Calculated properties

compound & space group & case & method & remark & result & expt. \\
\hline
monoclinic GaAl₄Sb₅ & Cm & +1.2% isotropic strain within the (100) plane & DFT (LDA) & - & average electron effective mass 0.05 m₀ & - \\
spinel NiCr₂O₄ & Fd3̄m & - & DFT-PBE & - & density of states N(E) averaged over approximately EF ± 0.4 eV 0.509 states/eV per atom; spin polarisation near the Fermi level 99.72 %; maximum local spin moment 2.313 μB & NiCr2O4 (Fddd): ordered moment 1.83 μB (for Ni, 2 K, neutron powder diffraction) \\
rhombohedral LaRuFe₂O₆ & R3 & - & DFT (LDA) & doubtful & net spin moment 0.10 Bohr magnetons per atom & - \\
orthorhombic Fe₂PtNi & Pmmm & +1.6% isotropic strain within the (010) plane & LAK & - & net spin moment 1.80 Bohr magnetons per atom & - \\